Computed values

GdTiO3 (space group Pnma, no. 62) by PBE+U => atomic volume 12 Å³/atom
Ba2FeMoSe6 (space group I4/m, no. 87), under an applied pressure of 4.5 GPa by MACE-MPA-0 (machine-learned potential) => atomic volume 24 Å³/atom
InGa2P2As (space group Imm2, no. 44) by DFT-PBEsol => atomic volume 23 Å³/atom
4H-SiC, (0001) biaxial strain, ε = -1.5% by DFT-PBE => atomic volume 10 Å³/atom; vs measured: unstrained SiC (51-layer polytype, R3m): volume = 10.34 Å³/atom (diffraction)
Ta6CN2 (space group P312, no. 149) by DFT-PBE => atomic volume 14 Å³/atom
BaZrIn6 (space group P4/mmm, no. 123) by PET-OMat-S (machine-learned potential) => atomic volume 27 Å³/atom
Ta3W2Pt5 (space group P4/mmm, no. 123) by DFT-PBEsol => atomic volume 16 Å³/atom
Ga5PAs2Sb2 (space group R3m, no. 160) by DFT-r2SCAN => atomic volume 25 Å³/atom